First-principles data

CsAsS2 (space group C2/c, #15) was studied in DFT-HSE06, where its calculated direct gap Eg^dir equals 2.74 eV and its calculated electronic band gap Eg with SOC included equals 2.72 eV.
YAgSnTe3 (space group P21/m) was studied in r2SCAN+rVV10, where its calculated direct gap Eg^dir equals 1.29 eV and its calculated electronic band gap Eg with SOC included equals 0.92 eV.
Within DFT-HSE06, C7H10CuN2O6 (space group P-1, #2) is found to have a calculated direct gap Eg^dir of 2.89 eV.
InBi3Te6 (space group Cmc21, #36) was studied in DFT-HSE06, where its calculated direct gap Eg^dir equals 0.89 eV, its calculated electronic band gap Eg with SOC included equals 0.25 eV and its calculated minimum direct band gap with spin-orbit coupling equals 0.38 eV.
Rh2ZnTe4 (space group Fd-3m, #227) was studied in DFT-HSE06, where its calculated direct gap Eg^dir equals 0.98 eV, its calculated electronic band gap Eg with SOC included equals 0.07 eV and its calculated minimum direct band gap with spin-orbit coupling equals 0.69 eV.
Within DFT-HSE06, C18H34N4O6 (space group P-1) is found to have a calculated direct gap Eg^dir of 4.93 eV and a calculated electronic band gap Eg with SOC included of 4.93 eV.
CrRb2O4 (space group Pnma, #62) was studied in DFT-HSE06, where its calculated direct gap Eg^dir equals 4.60 eV and its calculated electronic band gap Eg with SOC included equals 4.60 eV.
When BaPd(IO3)4 (P1) is measured, the band gap is 1.97 eV (UV-vis diffuse reflectance). Within DFT-HSE06, BaPd(IO3)4 (space group P1) is found to have a calculated direct gap Eg^dir of 3.92 eV, a calculated electronic band gap Eg with SOC included of 3.78 eV and a calculated minimum direct band gap with spin-orbit coupling of 3.81 eV.